DFT results

At the DFT-r2SCAN level, Th2N2Te in I4/mmm shows a mean atomic volume of 22.2 Å3/atom. Measurements on it find a volume of 21.81 Å³/atom (diffraction).

According to r²SCAN+rVV10, AuSeO₃ in No. 2 has a mean atomic volume of 15.2 Å3/atom.

At the r²SCAN+U level, Ba2Ni(PO4)2 in P21/c shows a mean atomic volume of 14.6 Å3/atom. Experimentally, Ba2Ni(PO4)2 (P21/c) has a volume of 14.42 Å³/atom (diffraction).

According to r²SCAN+rVV10, GeTe2F12 in Pnnm has a mean atomic volume of 15.4 Å3/atom.

At the DFT-r2SCAN level, BaBi2O6 in P-31m shows a mean atomic volume of 17.5 Å3/atom.

According to DFT-r2SCAN, Cu3V4S8 in Cm has a mean atomic volume of 16.9 Å3/atom. Experimentally, it has a volume of 16.02 Å³/atom (diffraction).

At the r²SCAN+U level, MgMnF₆ in No. 148 shows a mean atomic volume of 11.7 Å3/atom.

At the r²SCAN+U level, chromic arsenate in No. 74 shows a mean atomic volume of 12.8 Å3/atom.

At the DFT-r2SCAN level, Tm6UO12 in R-3 shows a mean atomic volume of 13.4 Å3/atom.

At the DFT-r2SCAN level, copper hydrogen selenite in No. 14 shows a mean atomic volume of 12.6 Å3/atom.

According to r²SCAN+rVV10, W₂MoSe₆ in No. 156 has a mean atomic volume of 21.3 Å3/atom.

At the r²SCAN+U level, Ca₄MnF₁₀ in No. 166 shows a mean atomic volume of 13.0 Å3/atom.

At the r²SCAN+rVV10 level, CuTiSn2Se5 in Cmc21 shows a mean atomic volume of 23.2 Å3/atom.

According to r²SCAN+rVV10, CuAu-I ordered In₀.₅Ga₀.₅As has a mean atomic volume of 25.2 Å3/atom.

At the DFT-r2SCAN level, Cu2ZnSiTe2S2 in C2 shows a mean atomic volume of 21.9 Å3/atom.

According to r²SCAN+U, CaNi2O4 in P2/c has a mean atomic volume of 11.2 Å3/atom.

According to r²SCAN+U+rVV10, FrFeCl₃ in No. 15 has a mean atomic volume of 27.8 Å3/atom.

At the DFT-r2SCAN level, BaLa₂O₄ in No. 63 shows a mean atomic volume of 18.4 Å3/atom.

At the r²SCAN+rVV10 level, Ag₂GeTe₃ in No. 9 shows a mean atomic volume of 30.5 Å3/atom.

According to DFT-r2SCAN, InTaS₂ in No. 187 has a mean atomic volume of 20.9 Å3/atom.

At the DFT-r2SCAN level, orthorhombic perovskite neodymium scandium oxide shows a mean atomic volume of 13.0 Å3/atom. In the lab, it shows a volume of 12.91 Å³/atom (diffraction).

At the DFT-r2SCAN level, Ta₃S₅ in No. 1 shows a mean atomic volume of 18.1 Å3/atom.

At the DFT-r2SCAN level, NaNdS₂ in No. 166 shows a mean atomic volume of 24.5 Å3/atom.

According to r²SCAN+rVV10, InI in Cmcm has a mean atomic volume of 36.0 Å3/atom. Experimentally, it has a volume of 37.35 Å³/atom (diffraction).